According to PET-OMAD-S (machine-learned potential), orthorhombic Cu2GeS3 (Imm2) has a volume of 17.9 Å³/atom. At the DFT-r2SCAN level, tetragonal WCo2Ni (P4/mmm) (+1.2% uniaxial strain parallel to [001]) shows a volume of 11.4 Å³/atom. According to WC, tetragonal PdCuGa2 (P4/mmm) has a volume of 13.9 Å³/atom. At the OFR2 level, cubic ZnCu7 (Fm-3m) shows a volume of 11.6 Å³/atom. At the DFT-HSE06 level, orthorhombic ZnSnP14 (Pnma) (-1.5% uniaxial strain parallel to [010]) shows a volume of 21.1 Å³/atom. At the DFT-HSE06 level, hexagonal Co4ZnGaN2 (P-6m2) shows a volume of 10.0 Å³/atom. According to OFR2, tetragonal Ti3Au (P4/mmm) has a volume of 16.7 Å³/atom. In the lab, Ti3Au (Pm-3m) shows a volume of 17.83 Å³/atom (diffraction). According to DFT-PBEsol, tetragonal CuAuSn (I4/mmm) ((001) in-plane biaxial strain of +1%) has a volume of 17.9 Å³/atom. According to DFT-PBEsol, monoclinic Fe4Co (C2/m) has a volume of 11.0 Å³/atom. According to r²SCAN+D3(BJ), Ga6Al2Se5S3 (P3m1) (at 1 GPa) has a volume of 22.7 Å³/atom. At the DFT-PBEsol level, tetragonal URh2Si2 (I4/mmm) ((110) in-plane biaxial strain of +2.4%) shows a volume of 16.3 Å³/atom. When unstrained URh2Si2 (I4/mmm) is measured, the volume is 16.10 Å³/atom (diffraction). At the rev-vdW-DF2 level, ZrMo2Se4Te2 (P3m1) shows a volume of 23.0 Å³/atom.